formula & symmetry & system & method & result & expt. \\
\hline
wurtzite AsIn & P6$_3$mc, no. 186 & - & GFN1-xTB (tight binding) & Voigt–Reuss–Hill shear modulus 14.51 GPa; E$_{VRH}$ 39.90 GPa; elastic tensor component C$_{11}$ 73.37 GPa; elastic tensor component C$_{12}$ 44.76 GPa; elastic tensor component C$_{13}$ 38.09 GPa; elastic tensor component C$_{33}$ 91.09 GPa & AsIn (F-43m): shear modulus 29.5 GPa (isotropic average of measured elastic constants), Young's modulus 76 GPa (polycrystal) \\
MoSeTe & P-6m2 & +2.4% biaxial strain in the (0001) plane & GW (G0W0 from PBEsol) & theoretical band gap 0.63 eV & - \\